Computed values

[r2SCAN meta-GGA] Nb3O2 (space group P4/mmm): formation energy = -1.53 eV/atom
[r2SCAN+rVV10] Cs2HgI4 (space group P21/m): V/N = 47.2 A^3/atom; vs measured: Cs2HgI4 (P21): volume = 50.80 Å³/atom (diffraction)
[r2SCAN meta-GGA] CaCu2SiS4 (space group #121): V/N = 19.6 A^3/atom
[r2SCAN meta-GGA] VP2 (space group #12): formation energy = -0.66 eV/atom